compound; space group; case; method; result; experimental value
bcc V; -; external pressure of 3 GPa; EAM (force field); average volume per atom 13.7 Å³/atom; V (Im-3m) at ambient pressure: volume 13.85 Å³/atom (300 K, diffraction)
BN; F-43m, cubic; -2% (001) biaxial strain; non-SCC DFTB (tight binding); conduction-band effective mass 0.52 m0; -
ZnTe; F-43m; -; PBE; calculated energy gap 1.33 eV; band gap 2.26 eV (298 K)
Ti3AlC; Pm-3m; -2.25% biaxial strain in the (001) plane, other dimensions held; r2SCAN+rVV10; "electronic DOS in a window of about ±0.2 eV centered on the Fermi energy 0.538 states/eV per atom; strain energy per atom 20.34 meV/atom; mean biaxial stress (tension positive) -10.62 GPa"; -
antifluorite Na2Se; -; uniaxially strained by +3% along [001], zero transverse strain; HSE06+D3(BJ); calculated energy gap 2.92 eV; -
Cu3Au-type ScPt3; -; -; PET-OMAD-S (machine-learned potential); average volume per atom 15.4 Å³/atom; volume 15.50 Å³/atom (diffraction)
RuTiWTa; F-43m, cubic; -; PBEsol; "electronic DOS in a window of about ±0.2 eV centered on the Fermi energy 0.544 states/eV per atom; Fermi velocity averaged over the Fermi surface 4.725 10⁵ m/s; VRH shear modulus G 84.70 GPa; modulus of elasticity (Hill average) 228.1 GPa; C11 387.3 GPa; C12 177.8 GPa"; -
B2 MgSc; -; -; PBEsol; "e-ph coupling constant 0.335; mean free path of electrons at 300 K 4.219 nm"; -